formula & space group & case & experiment & method & remark & result \\
\hline
orthorhombic TaHf$_{2}$MoCo$_{2}$ & Fmm2 & - & - & r2SCAN & - & calculated energy gap 0.00 eV \\
rhombohedral Ti$_{2}$Pt$_{2}$GeSi & R3m & - & - & PBEsol & - & directionally averaged hole effective mass (harmonic mean) 0.699 mₑ; arithmetic mean of the Voigt and Reuss shear moduli 69.22 GPa; E$_{VRH}$ 183.4 GPa; elastic stiffness coefficient c$_{11}$ 280.3 GPa; elastic stiffness coefficient c$_{12}$ 128.4 GPa \\
Mg2Sc2MoWO8 & C2/m & +1.5% uniaxial strain along [010], other dimensions held & - & vdW-DF2 & not the ground state; doubtful: the run may have ended in a false, metastable or unconverged electronic or spin state & calculated energy gap 0.00 eV \\
orthorhombic HfZr$_{2}$TiO$_{8}$ & Cmm2 & - & - & G0W0+BSE & - & binding energy E$_{bind}$ of the lowest momentum-direct exciton 0.702 eV; refractive index n at 589 nm with electron-hole interaction 2.196 \\
orthorhombic Mg$_{2}$HgZnTe$_{4}$ & Pmm2 & - & - & PBEsol & - & directionally averaged hole effective mass (harmonic mean) 0.247 mₑ; arithmetic mean of the Voigt and Reuss shear moduli 14.19 GPa; E$_{VRH}$ 38.10 GPa; Hill-averaged Poisson ratio 0.343; longitudinal sound velocity v$_{l}$ (polycrystalline) 3.337 km/s \\
HfNbO4 & I-4m2 & - & - & HSE03 & - & electronic DOS in a window of about ±0.2 eV centered on the Fermi energy 0.577 states/eV per atom \\
Ag2Pd2Ni & P2/m & - & - & HSE06 & - & calculated energy gap 0.00 eV \\
trigonal Sr$_{2}$CaS$_{3}$ & P-3m1 & - & - & MACE-MPA-0 (machine-learned potential) & - & average volume per atom 26.3 A^3/atom \\
tetragonal LaY$_{5}$Al$_{4}$ & P4/mmm & - & - & r2SCAN & - & E$_{f}$ -0.37 eV per atom \\
trigonal Na$_{2}$Ga$_{2}$S$_{3}$Se & P3m1 & at p = 3 GPa & - & rVV10 & - & electronic DOS in a window of about ±0.2 eV centered on the Fermi energy 0.511 states/eV per atom \\
trigonal RbNa$_{5}$P$_{2}$ & P3m1 & - & - & HSE06 & - & calculated energy gap 0.61 eV \\
rhombohedral potassium azide (KN$_{3}$) & R-3m & - & KN3 (I4/mcm): volume 16.62 Å³/atom (diffraction) & LDA & - & average volume per atom 18.2 A^3/atom \\
cubic lithium tetraselenophosphate (Li$_{3}$PSe$_{4}$) & P-43m & - & - & SevenNet-0 (machine-learned potential) & - & lowest optical-branch frequency at the BZ center (negative for an imaginary mode) 48.39 cm-1 \\
K4Rb2Au4BrCl & I-4m2 & - & - & PBEsol+D3(BJ) & doubtful: it includes the strain energy of another functional's geometry & E$_{f}$ -0.69 eV per atom \\
tetragonal Ba$_{2}$MoZnN & P4/mmm & - & - & HSE06 & - & electronic DOS in a window of about ±0.2 eV centered on the Fermi energy 0.381 states/eV per atom; electron spin polarization in an energy window around E$_{F}$ -0.32 %; largest local spin magnetic moment μ$_{spin}$ 2.121 Bohr magnetons \\
GeSi11 & Pmm2 & - & - & LDA & - & directionally averaged hole effective mass (harmonic mean) 0.212 mₑ; arithmetic mean of the Voigt and Reuss shear moduli 62.35 GPa; E$_{VRH}$ 153.5 GPa; Hill-averaged Poisson ratio 0.231; empirical-model Hv 9.415 GPa \\